{"compound": "SiZrO4", "space_group": "#14", "system": "at a pressure of 3 GPa", "method": "rigid-ion Morse (force field)", "mean atomic volume [Å³/atom]": 10, "measured": "SiZrO4 (I41/amd) at ambient pressure: volume = 10.94 Å³/atom (diffraction)"}
{"compound": "NiCu4Al2", "space_group": "#160", "method": "PET-OMat-S (machine-learned potential)", "mean atomic volume [Å³/atom]": 13}
{"compound": "SrIn2As2", "space_group": "#194", "system": "ε_[11-20] = -2.4%, uniaxial", "method": "PBEsol", "lowest zone-center optical phonon frequency (negative if imaginary) [cm-1]": 30.02}
{"compound": "iron", "space_group": "#229", "system": "relaxed from bcc", "method": "LDA", "density of states N(E) averaged over approximately EF ± 0.2 eV [states/eV per atom]": 1.044, "mean Fermi speed [10⁵ m/s]": 4.201, "spin polarization P close to the Fermi level [%]": 29.93, "shear modulus (VRH average) [GPa]": 118.8, "Hill-averaged Young's modulus [GPa]": 308.6, "second-order elastic constant C11 [GPa]": 363.1, "measured": "shear modulus = 82 GPa (α bcc), Young's modulus = 210 GPa (α, 293 K), C11 = 228 GPa (single crystal, 298 K, adiabatic)"}